First-principles data

Task: estimate the GGA-PBEsol result for CuNiCo in C2, #5 (-4.5% biaxial strain parallel to (010), zero out-of-plane strain).
Answer: mean distance to the nearest neighbour 2.360 Å, shortest distance from Co to its first shell of neighbours 2.345 Å and longest distance from Co to its first shell of neighbours 2.504 Å

Task: estimate the EAM (force field) result for Fe2CoNi in P4/mmm.
Answer: lowest optical phonon at the zone centre (negative if imaginary) 139.5 cm⁻¹

Q: What does HSE06@PBE give for WSrO4 in I41/amd, #141?
A: The calculated smallest direct gap is 6.315 eV.

Task: estimate the GGA-PBEsol result for Nb5Ta2TiC4 in P3m1, #156.
Answer: formation energy -0.59 eV per atom

Task: estimate the r2SCAN meta-GGA result for MoRh9 in P-6m2.
Answer: volume 13.9 Å³ per atom

Task: estimate the GGA-PBE result for LiNaSO in P3m1, #156 (at 10 GPa).
Answer: volume 13.7 Å³ per atom

Task: estimate the GGA-PBE result for ordered LiTa0.5Nb0.5O3 in R3, #146 (+2% uniaxial strain parallel to [0001]).
Answer: mean transverse strain -0.504 %

Q: What does rev-vdW-DF2 give for ordered Sn0.5Ge0.5O in P4/nmm, #129 (biaxially strained by +1.5% in the (001) plane)?
A: The calculated band gap is 1.08 eV.

Q: What does DFT-LDA give for Lu2GaScSe6 in P-6m2 (remark: without LO-TO splitting)?
A: The highest zone-center phonon frequency is 324 cm⁻¹.

Experiment gives FeS2 (marcasite, Pnnm) a = 4.447, b = 5.429, c = 3.385 Å (single crystal, 160 K, Pnnm setting, single-crystal X-ray diffraction, on the paper's own axes). Experiment gives unstrained FeS2 (marcasite, Pnnm) a density of 4.9 g/cm³ (mineral specific gravity).
Q: What does GGA-PBE give for marcasite FeS2 (biaxially strained by -2% in the (001) plane)?
A: The lattice constant a is 4.348 Å, the lattice constant b is 5.302 Å, the lattice constant c is 3.425 Å, the density is 5.045 g/cm³, the mean distance to the nearest neighbour is 2.188 Å and the shortest distance from S to its first shell of neighbours is 2.188 Å.

Task: estimate the r2SCAN meta-GGA result for ordered Ga0.5Al0.5Bi in Cm, #8 (remark: doubtful: it includes the strain energy of another functional's geometry).
Answer: formation energy 0.01 eV per atom

Q: What does GGA-PBE give for PbZrO3 in Amm2 (+2% uniaxial strain along [010])?
A: The hole mass (harmonic mean over directions) is 0.619 m_e, the energy relative to the unstrained cell is 2.995 meV/atom and the uniaxial stress, positive in tension is 3.366 GPa.

Q: What does LDA (VWN) give for AgLaOS in P4/nmm, #129?
A: The calculated band gap is 1.17 eV.

Task: estimate the GGA-PBEsol result for Sn2In2O7 in C2/m, #12 (at 6 GPa).
Answer: mean electron effective mass 0.20 electron masses

Task: estimate the PBE0@PBE result for SrCaO2 in P-6m2.
Answer: calculated band gap 5.66 eV

Q: What does PET-OMAD-S (machine-learned potential) give for B1 LaS?
A: The shear modulus (Hill average) is 29.36 GPa, the Young's modulus (Hill average) is 80.33 GPa, the elastic constant C11 is 200.1 GPa, the elastic constant C12 is 52.31 GPa, the elastic constant C44 is 14.02 GPa and the Poisson's ratio (Hill average) is 0.368.

Experimentally, YLiCs2Cl6 (Fm-3m) has a volume of 28.82 Å³/atom (diffraction).
Task: estimate the PET-MAD-S 1.6 (machine-learned potential) result for YLiCs2Cl6 in P4/mmm, #123 (P4/mmm site ordering, fraction of unlike pairs = 33%).
Answer: volume 30.6 Å³ per atom

In experiments on unstrained AlAs (F-43m), the volume is 22.67 Å³/atom (diffraction).
Task: estimate the WC result for zincblende AlAs (biaxially strained by +1% in the (001) plane).
Answer: volume 23.2 Å³ per atom

Task: estimate the GGA-PBEsol result for Co2Mo in Fd-3m, #227.
Answer: formation energy 0.00 eV per atom

In experiments on SiC (P63mc), the band gap is 3.3 eV (2H, 298 K, indirect, approximate).
Q: What does HSE06 hybrid DFT give for 2H-SiC in P63mc, #186?
A: The calculated band gap is 3.27 eV.

Q: What does r2SCAN meta-GGA give for ordered PbSe0.5Te0.5 in P4/mmm, #123 (remark: without LO-TO splitting)?
A: The highest zone-center phonon frequency is 78 cm⁻¹.

Q: What does GGA-PBE give for NiCo3Fe4 in P4/mmm, #123?
A: The volume is 11.5 Å³ per atom.

Q: What does GGA-PBEsol give for TiHf3O8 in Cmmm (remark: without LO-TO splitting)?
A: The highest zone-center phonon frequency is 801 cm⁻¹.

Experiment gives CoSi2 (Fm-3m) a volume of 12.87 Å³/atom (diffraction).
Task: estimate the GFN1-xTB (tight binding) result for CaF2-type CoSi2.
Answer: volume 13.7 Å³ per atom

In the lab, TiO2 (I41/amd) shows a smallest direct gap of 3.5 eV (anatase).
Task: estimate the rSCAN result for anatase TiO2 in I41/amd, #141.
Answer: calculated smallest direct gap 2.846 eV

Task: estimate the GGA-PBE result for WC-type TaAs.
Answer: density of states within about 0.2 eV of the Fermi level 0.140 states/eV per atom

Task: estimate the GGA-PBEsol result for AgThCuS3 in Cmcm (on the lattice of KThCuS3) (remark: without LO-TO splitting).
Answer: highest zone-center phonon frequency 301 cm⁻¹

Task: estimate the GGA-PBE result for half-Heusler BiNiLu in F-43m, #216 (remark: without LO-TO splitting).
Answer: highest zone-center phonon frequency 169 cm⁻¹

Q: What does r2SCAN meta-GGA give for SnNbCa2O6 in I4/m, #87 (at 7.5 GPa)?
A: The density of states within about 0.2 eV of the Fermi level is 0.786 states/eV per atom.

Task: estimate the DFT-LDA result for a 2D sheet of MoTe2 (+1.5% in-plane uniaxial strain perpendicular to the shortest lattice vector).
Answer: work function 4.70 eV

Task: estimate the r2SCAN+rVV10 result for Cr5S8 in P-3m1, #164 (at 2 GPa).
Answer: density of states within about 0.4 eV of the Fermi level 0.330 states/eV per atom, spin polarisation near the Fermi level 84.13 % and largest spin moment on one atom 2.935 μB

Task: estimate the DFT-LDA result for cubic Na3SbS4.
Answer: mean electronic relative permittivity 5.241, long-wavelength refractive index (mean over directions) 2.289 and birefringence (extraordinary less ordinary index) 0.000